Computed values

triclinic AgC3K3N3 in P-1, No. 2 by DFT-r2SCAN -> mean atomic volume 26.8 Å^3/atom
cubic CrCsO6SrU in F-43m, No. 216 by DFT-HSE06 -> mean atomic volume 13.9 Å^3/atom
monoclinic I5La3 in C2/m, No. 12 by r2SCAN+rVV10 -> mean atomic volume 37.6 Å^3/atom
tetragonal S4SiZn2 in I-42m, No. 121 by DFT-r2SCAN -> mean atomic volume 20.7 Å^3/atom
NaReO4 in P6422 by DFT-PBE -> mean atomic volume 27.8 Å^3/atom
orthorhombic CoO2Rb in Pnma, No. 62 by r2SCAN+U -> mean atomic volume 16.9 Å^3/atom
tetragonal PbTiZr in I4/mmm, No. 139, no spin by DFT-r2SCAN -> mean atomic volume 21.6 Å^3/atom
KSnP in R-3m by HSEsol -> mean atomic volume 28.6 Å^3/atom
orthorhombic As2CuMn2Ni in Pmn2_1, No. 31 by DFT-r2SCAN -> mean atomic volume 14.4 Å^3/atom
tetragonal F5NaV2 in I4mm, No. 107 by r2SCAN+U -> mean atomic volume 14.4 Å^3/atom
SnO in Cmce by optB86b-vdW -> mean atomic volume 17.8 Å^3/atom [measured: SnO (P4/nmm): volume 17.46 Å³/atom (diffraction)]
rhombohedral La2P4Y3 in R-3m, No. 166 by DFT-r2SCAN -> mean atomic volume 26.7 Å^3/atom
orthorhombic CsCu2NbSe4 in Ama2, No. 40 by r2SCAN+rVV10 -> mean atomic volume 27.1 Å^3/atom
rhombohedral MgMnNbO6V in R3, No. 146 by DFT-r2SCAN -> mean atomic volume 10.9 Å^3/atom
orthorhombic LiLu2NbO6 in Pmn2_1, No. 31 by DFT-HSE06 -> mean atomic volume 12.8 Å^3/atom
orthorhombic P4Sr3 in Fdd2, No. 43 by DFT-r2SCAN -> mean atomic volume 26.1 Å^3/atom [measured: volume 25.90 Å³/atom (diffraction)]
orthorhombic Bi2CdSr2 in Cmc2_1, No. 36 by r2SCAN+rVV10 -> mean atomic volume 34.9 Å^3/atom
tetragonal Fe2GaMnN4 in I-42m, No. 121 by DFT-r2SCAN -> mean atomic volume 11.2 Å^3/atom
Tb3TiBi5 in Pbcm by r2SCAN+rVV10 -> mean atomic volume 28.9 Å^3/atom
tetragonal O4ThTi in I4_1/amd, No. 141 by DFT-r2SCAN -> mean atomic volume 14.9 Å^3/atom
rhombohedral S2TlY in R-3m, No. 166 by r2SCANh -> mean atomic volume 26.2 Å^3/atom
P4S6Br6 in R3 by r2SCAN+D4 -> mean atomic volume 32.1 Å^3/atom
triclinic C36ClF17Pb9 in P1, No. 1 by r2SCAN+rVV10 -> mean atomic volume 12.8 Å^3/atom
tetragonal As2Co3Mn5 in P4_2/mmc, No. 131 by DFT-r2SCAN -> mean atomic volume 13.3 Å^3/atom
LiBPO4F in Cc by DFT-r2SCAN -> mean atomic volume 10.7 Å^3/atom
trigonal LiLuP2Zn in P3m1, No. 156 by DFT-r2SCAN -> mean atomic volume 17.7 Å^3/atom
monoclinic CoI4Rb2 in P2_1/m, No. 11 by DFT-r2SCAN -> mean atomic volume 44.2 Å^3/atom [measured: volume 43.51 Å³/atom (diffraction)]
triclinic Cl3KV in P-1, No. 2 by r2SCAN+U -> mean atomic volume 25.4 Å^3/atom
orthorhombic BCoW2 in Cmcm, No. 63 by DFT-r2SCAN -> mean atomic volume 11.9 Å^3/atom
tetragonal KMnO2 in P-4m2, No. 115 by DFT-r2SCAN -> mean atomic volume 18.0 Å^3/atom
L21 AlFe2Ti by DFT-PBE -> mean atomic volume 12.4 Å^3/atom
triclinic CsLiO6P2 in P1, No. 1 by DFT-r2SCAN -> mean atomic volume 15.8 Å^3/atom [measured: CsLiO6P2 (Fdd2): volume 15.19 Å³/atom (296 K, diffraction)]